Task: estimate the revTPSS result for Zr4C3N [R-3m] (-0.75% biaxial strain parallel to (0001)).
Answer: density of states within about 0.2 eV of the Fermi energy 0.172 states/eV per atom

Task: estimate the PBEsol result for CaMgCrO4 [Fmm2] (remark: not the ground state).
Answer: net spin moment 0.00 μ_B/atom

Q: What does SevenNet-0 (machine-learned potential) give for FeNiO2 [P3m1] (-2.4% biaxial strain in the (0001) plane)?
A: The energy relative to the unstrained structure is 8.680 meV per atom and the direction-averaged in-plane stress σip (positive for tension) is -5.487 GPa.

Q: What does HSE03 give for Y3TiO6 [P-62m] (+1% biaxial strain parallel to (0001))?
A: The net spin moment is 0.09 μ_B/atom.

Task: estimate the AM05 result for sodium ferrite [C2/m] (+1% biaxial strain parallel to (001)).
Answer: net spin moment 0.00 μ_B/atom
Measurements on unstrained NaFeO2 (R-3m) find a saturation moment per atom of 1.25 μB (in a saturating field, pulsed-field magnetization to 25 T).

Task: estimate the PET-MAD-S 1.6 (machine-learned potential) result for antimony [P4/mmm].
Answer: E − E(I41/amd) -112.8 meV per atom

Task: estimate the r2SCAN0 result for Al2SbAs [P-4m2].
Answer: computed min. direct gap 2.216 eV

Q: What does PET-OMAD-S (machine-learned potential) give for Ba2SnPbO6 [P4/mmm] (at p = 2.5 GPa)?
A: The atomic volume is 14.7 A^3/atom.

Task: estimate the r2SCAN result for Pb2VO2F5 [P-1].
Answer: net spin moment 0.00 μ_B/atom

Task: estimate the PBEsol result for Hf4ZrTa5Si6 [P3] (+2.4% biaxial strain in the (0001) plane).
Answer: out-of-plane strain ε⊥ for the (0001) orientation -0.995 %

Task: estimate the PBEsol result for Na2MgSn [P6_3/mmc] (-3% biaxial strain parallel to (0001)).
Answer: lowest optical phonon frequency at Γ (imaginary shown as negative) 48.72 cm^-1

Q: What does TPSS give for SrTi2ZrO6 [P4/mmm]?
A: The density of states within about 0.2 eV of the Fermi energy is 0.479 states/eV per atom.

Task: estimate the PBEsol result for Sr6Ru2ZnO12 [C2/m] (-2.4% biaxial strain parallel to (001)).
Answer: longest Sr–X distance (X = first-shell neighbor) 2.810 Å and out-of-plane strain ε⊥ for the (001) orientation 1.988 %

Q: What does PBE0@PBE give for PbF2 [Fm-3m] (at 2.5 GPa)?
A: The computed min. direct gap is 6.565 eV.
Experimentally, PbF2 (CaF2 type, Fm-3m) at ambient pressure has a band gap of 5.0 eV (approximate).

Task: estimate the r2SCAN result for face-centered cubic rhodium.
Answer: atomic volume 13.7 A^3/atom
When it is measured, the volume is 13.75 Å³/atom (diffraction).

Task: estimate the PBEsol result for MgCoF4 [Cmmm].
Answer: lattice parameter along the a axis 6.548 Å, b lattice parameter 6.578 Å, cell length c 3.115 Å, ρ 3.942 g/cm^3 and mean nearest-neighbour distance 1.992 Å

Q: What does PBEsol give for zinc metasilicate [Imm2] (+2.4% [100] uniaxial strain, lateral dimensions fixed)?
A: The directionally averaged hole effective mass (harmonic mean) is 0.965 m_e, the energy relative to the unstrained structure is 6.420 meV per atom and the tension-positive uniaxial stress is 10.02 GPa.

Q: What does PBEsol give for Ga3Al2P4As [Cm] (+2% uniaxial strain along [001]) (remark: doubtful)?
A: The me* is 0.35 m_e.

Q: What does r2SCAN give for CoNi2Si6 [Immm] (+1% uniaxial strain along [010])?
A: The atomic volume is 12.7 A^3/atom.

Q: What does PBEsol+D4 give for AuTlTe2 [I-4m2]?
A: The density of states within about 0.2 eV of the Fermi energy is 0.461 states/eV per atom and the mean carrier speed at the Fermi energy is 6.952 10⁵ m/s.

Q: What does LDA give for W2Re [Fmmm]?
A: The density of states within about 0.2 eV of the Fermi energy is 0.760 states/eV per atom and the mean carrier speed at the Fermi energy is 6.760 10⁵ m/s.

Task: estimate the PBE+D3(BJ) result for SnPtS4 [P2/m] (+0.5% biaxial strain in the (100) plane).
Answer: lattice parameter along the a axis 5.258 Å, b lattice parameter 3.650 Å, cell length c 6.288 Å, ρ 6.082 g/cm^3, mean nearest-neighbour distance 2.433 Å and shortest center-to-vertex distance in the Pt coordination polyhedron 2.408 Å

Task: estimate the rigid-ion Morse (force field) result for rhombohedral barium titanate (+2.4% biaxial strain parallel to (0001)) (remark: doubtful).
Answer: atomic volume 13.3 A^3/atom
Measurements on unstrained BaTiO3 (R3m) find a volume of 12.83 Å³/atom (diffraction).

Q: What does LDA give for In4Ga3AlN8 [P-4]?
A: The directionally averaged hole effective mass (harmonic mean) is 0.216 m_e.

Q: What does PBE give for KBiTe2 [R-3m] (+0.8% biaxial strain in the (0001) plane)?
A: The atomic volume is 38.4 A^3/atom.

Q: What does PBE give for NiCoO2 [R-3m] (with the lattice vectors of PtCoO2) (remark: doubtful)?
A: The density of states within about 0.2 eV of the Fermi energy is 0.567 states/eV per atom.

Q: What does r2SCAN give for Pb2ZrTiO6 [I4mm]?
A: The computed min. direct gap is 3.030 eV.

Q: What does RPBE give for TaVC2 [R-3m]?
A: The density of states within about 0.2 eV of the Fermi energy is 0.414 states/eV per atom and the mean carrier speed at the Fermi energy is 4.860 10⁵ m/s.

Task: estimate the PBEsol result for a sheet of MoSSe (remark: doubtful).
Answer: conduction band minimum below the vacuum level 3.77 eV

Q: What does PBE+D3(BJ) give for Mo3VS8 [Imm2] (ε_[001] = +1.5%, uniaxial)?
A: The longest S–X distance (X = first-shell neighbor) is 2.411 Å and the mean lateral strain ε_lat is -0.259 %.

Q: What does PBEsol give for ZrGe [Fm-3m]?
A: The elastic stiffness coefficient c44 is 25.66 GPa.

Task: estimate the r2SCAN result for chalcopyrite CdSnAs2 [I-42d] (remark: without LO-TO splitting).
Answer: highest-frequency Γ mode without LO–TO splitting 226 cm^-1